First-principles data

Q: What does PET-OMat-S (machine-learned potential) give for Ca2Hg2CTe in P-6 (remark: without LO-TO splitting)?
A: The highest optical phonon frequency at Γ is 273 cm⁻¹.

Q: What does MACE-MPA-0 (machine-learned potential) give for tetragonal LaYbTi2O6 in P4/mmm, tetragonal (remark: without LO-TO splitting)?
A: The highest optical phonon frequency at Γ is 618 cm⁻¹.

Q: What does PBEsol give for L12 MgAg3 in Pm-3m, cubic (+1% biaxial strain in the (001) plane) (remark: without LO-TO splitting)?
A: The highest optical phonon frequency at Γ is 226 cm⁻¹.

Task: estimate the r2SCAN+D3(BJ) result for rhombohedral bismuth sulphide (Bi2S3) in R-3m, rhombohedral (remark: without LO-TO splitting).
Answer: highest optical phonon frequency at Γ 271 cm⁻¹

Task: estimate the SevenNet-0+D3(BJ) (machine-learned potential) result for rhombohedral MgZn6O7 in R3m, rhombohedral (remark: without LO-TO splitting).
Answer: highest optical phonon frequency at Γ 597 cm⁻¹

In experiments on InAs (P63mc), the highest zone-centre phonon is 217.2 cm⁻¹ (nanostructure, 78 K, Raman scattering).
Task: estimate the PBE result for WZ indium monoarsenide (+2% biaxial strain in the (0001) plane, other dimensions held) (remark: without LO-TO splitting).
Answer: highest optical phonon frequency at Γ 186 cm⁻¹

Task: estimate the optB88-vdW result for cubic IrSi2 in Fm-3m, cubic (+2.4% uniaxial strain along [001], other dimensions held) (remark: without LO-TO splitting).
Answer: highest optical phonon frequency at Γ 285 cm⁻¹

Task: estimate the r2SCAN+D3(BJ) result for trigonal AlCu2InO4 in P-3m1, trigonal (remark: without LO-TO splitting).
Answer: highest optical phonon frequency at Γ 772 cm⁻¹

Task: estimate the PBEsol result for cubic AgCuPdGe in F-43m, cubic (remark: without LO-TO splitting).
Answer: highest optical phonon frequency at Γ 173 cm⁻¹

Q: What does PBEsol give for L10 NiFe in P4/mmm, tetragonal (at 9 GPa) (remark: without LO-TO splitting)?
A: The highest optical phonon frequency at Γ is 323 cm⁻¹.

Q: What does PBEsol give for LiBS2 in R3m (on the lattice of LiBSe2) (remark: without LO-TO splitting)?
A: The highest optical phonon frequency at Γ is 899 cm⁻¹.

Q: What does MACE-MPA-0 (machine-learned potential) give for BaSc2TiO6 in R32 (remark: without LO-TO splitting)?
A: The highest optical phonon frequency at Γ is 731 cm⁻¹.

In experiments on CdCO3 (R-3c), the highest zone-centre phonon is 1393 cm⁻¹ (powder, Raman at ambient conditions).
Task: estimate the PBEsol result for otavite (cadmium(II) carbonate) in R-3c, rhombohedral (remark: without LO-TO splitting).
Answer: highest optical phonon frequency at Γ 1389 cm⁻¹

Task: estimate the GFN1-xTB (tight binding) result for a two-dimensional structure of carbon (C) (+3% uniaxial strain along a shortest lattice vector, other dimensions held) (remark: without LO-TO splitting).
Answer: highest optical phonon frequency at Γ 1425 cm⁻¹

Q: What does LDA give for a two-dimensional structure of molybdenum(IV) telluride (MoTe2) (-1.6% uniaxial strain in its plane, at right angles to a shortest lattice vector) (remark: without LO-TO splitting)?
A: The highest optical phonon frequency at Γ is 296 cm⁻¹.

Task: estimate the SevenNet-l3i5 (machine-learned potential) result for monoclinic Hf3VO8 in C2/m, monoclinic (remark: without LO-TO splitting).
Answer: highest optical phonon frequency at Γ 770 cm⁻¹

Task: estimate the PET-OMAD-S (machine-learned potential) result for tetragonal AlGaP2 in P-4m2, tetragonal (remark: without LO-TO splitting).
Answer: highest optical phonon frequency at Γ 426 cm⁻¹

Measurements on BeSe (F-43m) find a highest zone-centre phonon of 501 cm⁻¹ (film, Raman scattering).
Task: estimate the revPBE result for zinc-blende beryllium selenide (remark: doubtful; without LO-TO splitting).
Answer: highest optical phonon frequency at Γ 837 cm⁻¹

Q: What does EAM (force field) give for hexagonal AgPtAu2 in P-6m2, hexagonal (remark: without LO-TO splitting)?
A: The highest optical phonon frequency at Γ is 141 cm⁻¹.

Task: estimate the rev-vdW-DF2 result for HfSSe in C2/m (at 6 GPa) (remark: without LO-TO splitting).
Answer: highest optical phonon frequency at Γ 325 cm⁻¹

Q: What does PET-OMat-S+D3(BJ) (machine-learned potential) give for W2Se3Te in Pmm2 (remark: without LO-TO splitting)?
A: The highest optical phonon frequency at Γ is 298 cm⁻¹.

Q: What does PBEsol give for a two-dimensional structure of InGaS2 (on the lattice of InGaSe2) (remark: without LO-TO splitting)?
A: The highest optical phonon frequency at Γ is 301 cm⁻¹.

Task: estimate the PBEsol result for PbCdSe2 in R-3m (remark: without LO-TO splitting).
Answer: highest optical phonon frequency at Γ 152 cm⁻¹

Experiment gives As2Te3 (C2/m) a highest zone-centre phonon of 200 cm⁻¹ (alpha, monoclinic, powder, 300 K, Raman spectroscopy).
Task: estimate the PET-OMat-S+D3(BJ) (machine-learned potential) result for monoclinic diarsenic tritelluride (As2Te3) in C2/m, monoclinic (remark: without LO-TO splitting).
Answer: highest optical phonon frequency at Γ 198 cm⁻¹